| Crystal | Space group | Case | Method | Result | measured |
|---|---|---|---|---|---|
| antifluorite Rb2Se | Fm-3m | at 2 GPa | GW (G₀W₀@PBEsol) | theoretical smallest direct gap 4.057 eV | - |
| zinc selenide (ZnSe) | - | - | DFT-PBEsol | bulk modulus 66 GPa | bulk modulus = 62.4 GPa |
| AlBN2 | Pm | +3.6% shear strain between [010] and [100] | rev-vdW-DF2 | mean distance to the nearest neighbour 1.536 Å; shortest distance from B to its first shell of neighbours 1.377 Å; longest distance from B to its first shell of neighbours 1.377 Å | - |
| Ba2N | R-3m | +1% biaxial strain in the (0001) plane | rVV10 | density of states within about 0.2 eV of the Fermi level 0.645 states/eV per atom; mean Fermi velocity 2.765 10⁵ m/s | - |